DFT results

Crystal & Symmetry & Case & Method & Remark & Result & experiment \\
\hline
C2 Nb1 Si1 Ta2 & I4mm & - & r²SCAN & - & lowest zone-center optical phonon frequency (negative if imaginary) 91.90 cm⁻¹ & - \\
In1 Pt2 Si1 Sr2 & P4mm & - & PET-OMat-S (machine-learned potential) & - & V/N 26.5 Å3/atom & - \\
Cr2 Ti1 & Fd-3m & -3% biaxial strain parallel to (001) & OFR2 & - & mean density of states in a window of roughly ±0.2 eV centred on E$_F$ 0.530 states/eV per atom; energy difference ΔE with respect to the unstrained lattice 23.68 meV/atom; direction-averaged in-plane stress σ$_{ip}$ (positive for tension) -9.873 GPa & - \\
C1 N3 Ta1 Zr3 & Amm2 & - & HSE06 & doubtful: the k-mesh, or the interpolation on it, may be too coarse & mean density of states in a window of roughly ±0.2 eV centred on E$_F$ 0.236 states/eV per atom & - \\
La2 Mg1 Y1 & P4mm & - & HSE06 & - & V/N 33.6 Å3/atom & - \\
ordered Al$_{1.5}$Ga$_{0.5}$S$_2$Te & Cm & - & HSE06 & - & effective mass of electrons 0.39 m₀ & - \\
As1 Mg1 P1 Si1 & I2$_1$2$_1$2$_1$ & - & HSE06 & - & calculated energy gap 1.91 eV & - \\
3R-molybdenum diselenide & - & -1.6% axial strain in the [0001] direction & r²SCAN+D3(BJ) & without LO-TO splitting & maximum zone-center phonon frequency (no LO-TO splitting) 354 cm⁻¹ & MoSe2 (monolayer, P63/mmc): highest zone-centre phonon = 355.1 cm⁻¹ (monolayer, 4 K, near-resonant Raman) \\